compound  symmetry  system  functional  remark  result  experiment
KLaHfSnO₆  #216  -  DFT (PBEsol)  -  E_form -2.68 eV atom⁻¹  -
GeSe₂  #122  under uniaxial strain of +4.5% in the [001] direction  HSE06 hybrid DFT  -  theoretical band-gap energy 2.45 eV  unstrained GeSe2 (amorphous): optical gap = 2.2 eV (optical absorption)
ordered Zr₀.₅Hf₀.₅GeSi  #5  -  optB88-vdW  -  volume 17.7 Å³ per atom  -
CuAu-ordered In₀.₅Ga₀.₅Sb  -  (001) biaxial strain, ε∥ = +2%, ε⊥ = 0  PET-OMAD-S+D3(BJ) (machine-learned potential)  without LO-TO splitting  highest phonon wavenumber at q = 0 (without LO–TO splitting) 198 1/cm  -
Ge₂Sn₅C  #6  -  DFT (PBEsol)  doubtful: it includes the strain energy of another functional's geometry  E_form 0.40 eV atom⁻¹  -
Ag₂HOI  #62  -  B3LYP  -  theoretical minimum vertical band gap 3.119 eV  -
PtPdSi₂  #26  under uniaxial strain of -1% in the [001] direction  DFT (PBEsol)  -  density of states within about 0.2 eV of the Fermi energy 0.240 states/eV per atom; energy relative to the unstrained structure 1.002 meV/atom; σ_uniaxial (tensile > 0) -2.027 GPa  -
Zn₂SiO₄ phase II  -  -  DFT (PBEsol)  -  cell parameter a 7.033 Å; c-axis length 6.437 Å; crystal density 4.648 g/cm^3; mean nearest-neighbour distance 1.737 Å; shortest O nearest-neighbour distance 1.648 Å; distance from O to its farthest first-shell neighbor 1.648 Å  a = 7.007, c = 6.464 Å (diffraction structure refinement); Zn2SiO4 (willemite, R-3): density = 4 g/cm³ (specific gravity of mineral)
AuCu3-type ThSn₃  -  -  r2SCAN meta-GGA  -  density of states within about 0.2 eV of the Fermi energy 0.703 states/eV per atom  -
SiCO₄  #186  -  SevenNet-0 (machine-learned potential)  -  volume 13.7 Å³ per atom  -
WSeTe  -  ultrathin sheet  WC  -  VBM depth below vacuum 4.79 eV  -
Ti₃NiSi₄  #6  -  r2SCAN meta-GGA  -  volume 14.1 Å³ per atom  -
ordered AlSe₀.₇₅S₀.₂₅  #156  -  PBE+D3(BJ)  -  theoretical minimum vertical band gap 2.213 eV  -
Zr₄Co₂In₅  #10  under biaxial strain of +1.5% in the (001) plane  DFT (PBEsol)  -  volume 20.0 Å³ per atom  -
BaSnGe₃O₉  #188  under biaxial strain of +2.4% in the (101̄0) plane  DFT (PBEsol)  -  volume 15.7 Å³ per atom  unstrained BaSnGe3O9 (P-6c2): volume = 15.04 Å³/atom (diffraction)
ordered HfPtS₃.₅Se₀.₅  #8  -  DFT (PBEsol)  -  effective mass of electrons 0.41 mₑ  -
SrMnBi₂  #119  under uniaxial strain of +1.5% in the [110] direction  DFT (PBE)  -  highest spin magnetic moment among all atomic sites 4.479 μB  SrMnBi2 (I4/mmm): ordered moment = 3.75 μB (for Mn, at 10 K, by neutron diffraction, on a single crystal)
MnFe₂Ge₂  #57  -  DFT (PBE)  -  theoretical band gap on the k-point mesh, which may exceed the true gap (0 if below 0.1 eV) 0.00 eV  -
BaSrZrHfO6  F-43m  -  DFT (PBE)  -  theoretical band-gap energy 3.35 eV  -
spinel CdAl₂O₄  -  -  DFT (PBEsol)  -  lowest Γ-point phonon frequency excluding acoustic modes (imaginary reported as negative) 137.0 1/cm  -
Cu₂GaBTe₄  #82  -  r2SCAN meta-GGA  -  reciprocal of the direction-averaged inverse hole effective mass 0.259 mₑ  -
ordered Sc₀.₈Al₀.₂N  #166  -  DFT (PBEsol)  doubtful: the gap is so narrow that the bands may be crossed or inverted  theoretical band-gap energy 0.10 eV  -
SrGeMoO6  P312  -1.5% biaxial strain in the (11-20) plane  HSE06@PBE  -  theoretical band-gap energy 3.66 eV  -
Nb₂O₅  #25  under biaxial strain of -0.5% in the (010) plane  DFT (PBEsol)  -  cell parameter a 3.789 Å; b lattice parameter 7.338 Å; c-axis length 6.153 Å; crystal density 5.160 g/cm^3; mean nearest-neighbour distance 1.913 Å; shortest Nb nearest-neighbour distance 1.880 Å  unstrained Nb2O5 (phase not stated): density = 4.47 g/cm³ (theoretical (fully dense))